| Formula | Space group | Case | experiment | Theory | Remark | Result |
|---|---|---|---|---|---|---|
| In$_{2}$CoSn | #216 | - | - | HSE | doubtful: it includes the strain energy of another functional's geometry | energy of formation 0.69 eV per atom |
| Au2Cu | Fmmm | I4mm order | - | GGA-PBEsol | - | extinction coefficient at 589 nm 3.082; extinction coefficient at 193 nm 1.523 |
| Ag$_{4}$Au$_{4}$Al | #8 | (001) in-plane biaxial strain of +1% | - | GGA-PBEsol | - | density of states within about 0.2 eV of the Fermi level 0.302 states/eV per atom; energy relative to the unstrained cell 0.885 meV/atom; mean in-plane stress, positive in tension 0.805 GPa |
| CaPd5AlGa | I4mm | - | - | MS0 | - | energy of formation -0.78 eV per atom |
| KInP$_{2}$S$_{7}$ | #5 | under an applied pressure of 2 GPa | - | GW (G₀W₀@r²SCAN) | - | theoretical smallest direct gap 3.707 eV |
| Sc$_{5}$GeTe$_{4}$ | #87 | +3% [100]/[001] shear strain | - | GGA-PBEsol | - | theoretical band gap 0.00 eV |
| ordered In$_{0.25}$Ga$_{0.75}$N | #160 | - | In0.25Ga0.75N (alloy, wurtzite, P63mc): band gap 2.71 eV (film, spectroscopic ellipsometry) | DFT-LDA | - | theoretical smallest direct gap 0.684 eV |
| BaCr$_{2}$O$_{5}$ | #59 | - | - | CHGNet 0.3.0 (machine-learned potential) | - | bulk modulus 50 GPa |
| CaMn$_{2}$O$_{5}$ | #59 | using the CaV$_{2}$O$_{5}$ cell parameters | - | r²SCAN | - | theoretical band gap 0.33 eV |
| C$_{6}$H$_{4}$S$_{4}$ | #14 | under an applied pressure of 6 GPa | - | HISS | - | theoretical band gap 2.01 eV |
| TaRu$_{3}$ | #25 | - | - | r²SCAN | - | density of states within about 0.2 eV of the Fermi level 0.913 states/eV per atom; mean Fermi velocity 3.877 10⁵ m/s |
| Lu5BiS4 | Immm | - | - | r²SCAN+SOC | doubtful: it includes the strain energy of another functional's geometry | energy of formation -1.76 eV per atom |
| BaScRhO$_{6}$ | #163 | (0001) in-plane biaxial strain of -2% | - | PET-OMat-S (machine-learned potential) | - | energy relative to the unstrained cell 6.306 meV/atom; mean in-plane stress, positive in tension -3.190 GPa |
| CrNiCo$_{4}$Al$_{2}$ | #166 | - | - | HSE | - | net moment 0.76 μB per atom |
| CsAlAsH | #156 | (0001) in-plane biaxial strain of +0.8% | - | HSE | - | strain normal to the (0001) plane -0.587 % |
| TiTa2W4 | C2/m | - | - | WC | - | density of states within about 0.2 eV of the Fermi level 0.773 states/eV per atom |
| PdInF$_{6}$ | #2 | +2.4% [100] uniaxial strain, lateral dimensions fixed | - | GGA-PBEsol | - | energy relative to the unstrained cell 0.083 meV/atom; uniaxial stress, positive in tension 0.774 GPa |
| ordered Ti$_{0.5}$Zr$_{0.5}$SSe | #164 | - | - | r²SCAN+D3(BJ) | - | theoretical smallest direct gap 0.470 eV |
| tetragonal BeAg2F4 (beryllium silver fluoride) | I-42m, #121 | - | - | optB88-vdW | - | mean electron mass 0.57 electron masses |
| Ag5CoAl4 | P4/mmm | - | - | GGA-PBEsol | - | net moment 0.13 μB per atom |
| SrCrFeP$_{2}$ | #119 | - | - | GGA-PBEsol | - | volume 16.6 Å³ per atom |
| V6PdPt | Pm-3 | - | - | OFR2 | - | density of states within about 0.2 eV of the Fermi level 1.448 states/eV per atom |
| ordered FrNa$_{0.5}$Li$_{0.5}$Se | #115 | - | - | GGA-PBEsol | - | energy of formation -1.08 eV per atom |
| SrCaO2 | R-3m | - | - | rigid-ion Morse (force field) | - | volume 15.2 Å³ per atom |